DFT results

According to DFT (PBE), hexagonal WC in P6̄m2 (at a pressure of 10 GPa) has a lattice parameter a of 2.896 angstrom, a c-axis lattice parameter of 2.829 angstrom, a ρ of 15.83 g/cm³, a mean nearest-neighbour (NN) spacing of 2.190 angstrom and a mean distance between the carbon site and the 6 closest atoms of 2.190 angstrom. As measured, WC (P-6m2) at ambient pressure has a density of 15.8 g/cm³ (ceramic, sintered). As measured, WC (hP2, P-6m2) at ambient pressure has a = 2.91 Å.

According to DFT (PBE), Cr₃Si in Pm3̄n (at a pressure of 16 GPa) has a lattice parameter a of 4.433 angstrom, a ρ of 7.017 g/cm³, a mean nearest-neighbour (NN) spacing of 2.282 angstrom, a shortest center-to-vertex distance in the Si coordination polyhedron of 2.478 angstrom, a d_max from Si to its first coordination shell of 2.478 angstrom and a ΔV/V_0 of -5.566 %. Experimentally, Cr3Si (Pm-3n) at ambient pressure has a = 4.56 Å and a density of 6.4 g/cm³.